DFT results

| Crystal | Space group | Case | Theory | Remark | Result | expt. |
|---|---|---|---|---|---|---|
| cubic potassium tantalate | Pm$\bar{3}$m, cubic | - | DFT-LDA | - | relative permittivity ε$_r$ (electronic contribution, averaged over directions) 5.503; long-wavelength index of refraction (isotropic average) 2.346; n$_e$ − n$_o$ 0.000 | electronic permittivity = 4.592, refractive index = 2.152 (single crystal, refractive index at 1539 nm) |
| rhombohedral lead hafnate | R$\bar{3}$, rhombohedral | - | r2SCAN meta-GGA | - | relative permittivity ε$_r$ (electronic contribution, averaged over directions) 4.362; long-wavelength index of refraction (isotropic average) 2.089; n$_e$ − n$_o$ -0.122 | - |
| tetragonal NaMg$_4$SbBi$_2$ | P4/mmm, tetragonal | - | r2SCAN meta-GGA | doubtful | relative permittivity ε$_r$ (electronic contribution, averaged over directions) 10.16; long-wavelength index of refraction (isotropic average) 3.187 | - |
| tetragonal PbMg$_4$SeTe$_4$ | I4/mmm, tetragonal | at 2 GPa | r2SCAN meta-GGA | doubtful | relative permittivity ε$_r$ (electronic contribution, averaged over directions) 9.698; long-wavelength index of refraction (isotropic average) 3.114 | - |
| hexagonal Zn$_4$InGaO$_7$ | P6$_3$/mmc, hexagonal | [1$\bar{1}$00] axis strained by +3%, remaining dimensions unchanged | DFT (PBEsol) | doubtful | relative permittivity ε$_r$ (electronic contribution, averaged over directions) 4.917; long-wavelength index of refraction (isotropic average) 2.217 | - |
| YAgTe2 | C2/m | - | EV93 | - | relative permittivity ε$_r$ (electronic contribution, averaged over directions) 11.90; long-wavelength index of refraction (isotropic average) 3.450 | - |
| monoclinic Ba$_2$Ag$_2$S$_2$Se | C2/m, monoclinic | - | DFT (PBEsol) | doubtful | relative permittivity ε$_r$ (electronic contribution, averaged over directions) 7.296; long-wavelength index of refraction (isotropic average) 2.701 | - |
| post-perovskite magnesium metagermanate | - | - | DFT (PBEsol) | - | relative permittivity ε$_r$ (electronic contribution, averaged over directions) 4.020; long-wavelength index of refraction (isotropic average) 2.005 | MgGeO3 (phase not stated): refractive index = 1.755 (at 589 nm, middle principal value) |
| monoclinic CaTeF$_6$ | C2/m, monoclinic | - | DFT (PBEsol) | - | relative permittivity ε$_r$ (electronic contribution, averaged over directions) 2.225; long-wavelength index of refraction (isotropic average) 1.492 | - |
| triclinic ordered WOI$_{1.5}$Br$_{2.5}$ | P1, triclinic | - | r2SCAN meta-GGA | doubtful | relative permittivity ε$_r$ (electronic contribution, averaged over directions) 9.120; long-wavelength index of refraction (isotropic average) 3.020 | - |
| monoclinic Sr$_2$Sc$_3$InO$_8$ | Cm, monoclinic | - | r²SCAN+D3(BJ)-ATM | - | relative permittivity ε$_r$ (electronic contribution, averaged over directions) 4.187; long-wavelength index of refraction (isotropic average) 2.046 | - |
| trigonal ordered Ba$_{0.5}$Sr$_{0.5}$Al$_{0.5}$Ga$_{1.5}$O$_4$ | P3, trigonal | - | r²SCAN+D4 | - | relative permittivity ε$_r$ (electronic contribution, averaged over directions) 3.171; long-wavelength index of refraction (isotropic average) 1.781; n$_e$ − n$_o$ -0.052 | - |
| monoclinic LaYTa$_2$O$_8$ | P2, monoclinic | (001) biaxial strain, ε = -1.2% | r²SCAN+D3(BJ) | - | relative permittivity ε$_r$ (electronic contribution, averaged over directions) 4.347; long-wavelength index of refraction (isotropic average) 2.085 | - |
| B1 magnesium oxide | - | - | DFT-LDA | - | relative permittivity ε$_r$ (electronic contribution, averaged over directions) 3.098; long-wavelength index of refraction (isotropic average) 1.760; n$_e$ − n$_o$ 0.000 | electronic permittivity = 2.95 (square of refractive index), refractive index = 1.74 (at 589 nm) |
| trigonal ordered Na$_{0.5}$Li$_{0.5}$NbO$_2$ | P$\bar{3}$m1, trigonal | (1+1) SL | DFT (PBEsol) | - | relative permittivity ε$_r$ (electronic contribution, averaged over directions) 8.254; mean phonon thermal conductivity κ$_{ph}$ at a temperature of 300 K 21.75 W/mK; in-plane (⊥ c) lattice thermal conductivity at 300 K 30.15 W/mK; c-axis phonon thermal conductivity κ$_{ph}$ at T = 300 K 4.943 W/mK; average κ$_L$ at 300 K (isotopically pure) 21.92 W/mK; long-wavelength index of refraction (isotropic average) 2.873 | - |
| monoclinic ordered LiInSe$_{0.5}$S$_{1.5}$ | C2, monoclinic | - | DFT (PBEsol) | - | relative permittivity ε$_r$ (electronic contribution, averaged over directions) 5.383; long-wavelength index of refraction (isotropic average) 2.320 | - |
| Cs2NaAlBrF5 | I4mm | - | r²SCAN+D3(BJ) | - | relative permittivity ε$_r$ (electronic contribution, averaged over directions) 2.304; long-wavelength index of refraction (isotropic average) 1.518; n$_e$ − n$_o$ -0.026 | - |
| rock-salt CaO | Fm-3m | at 12 GPa | DFT (PBEsol) | - | relative permittivity ε$_r$ (electronic contribution, averaged over directions) 3.910; long-wavelength index of refraction (isotropic average) 1.977; n$_e$ − n$_o$ 0.000 | CaO (NaCl type, Fm-3m) at ambient pressure: electronic permittivity = 3.28; CaO (cubic, Fm-3m) at ambient pressure: refractive index = 1.837 (293 K) |
| monoclinic Sc$_2$SiGeO$_7$ | Cm, monoclinic | - | r2SCAN meta-GGA | - | relative permittivity ε$_r$ (electronic contribution, averaged over directions) 3.448; long-wavelength index of refraction (isotropic average) 1.857 | - |
| tetragonal ScCuSe$_2$ | P$\bar{4}$2$_1$m, tetragonal | same cell size and shape as ScCuS$_2$ | r²SCAN+D3(BJ) | doubtful | relative permittivity ε$_r$ (electronic contribution, averaged over directions) 11.91; long-wavelength index of refraction (isotropic average) 3.451 | - |
| trigonal PbCd$_2$STe$_2$ | P3m1, trigonal | - | DFT (PBEsol) | doubtful | relative permittivity ε$_r$ (electronic contribution, averaged over directions) 9.212; long-wavelength index of refraction (isotropic average) 3.035 | - |
| orthorhombic ordered In$_{0.2}$Ga$_{0.2}$Al$_{0.6}$Sb | Imm2, orthorhombic | - | DFT (PBEsol) | doubtful | relative permittivity ε$_r$ (electronic contribution, averaged over directions) 14.18; long-wavelength index of refraction (isotropic average) 3.766 | - |
| tetragonal BeAg₂SiS₄ | #121 | - | DFT (PBEsol) | - | relative permittivity ε$_r$ (electronic contribution, averaged over directions) 6.808; long-wavelength index of refraction (isotropic average) 2.609; n$_e$ − n$_o$ 0.215 | - |
| MgCdZn2O4 | P-42m | - | DFT (PBEsol) | doubtful: two programs disagree under PBEsol | relative permittivity ε$_r$ (electronic contribution, averaged over directions) 5.044; long-wavelength index of refraction (isotropic average) 2.246 | - |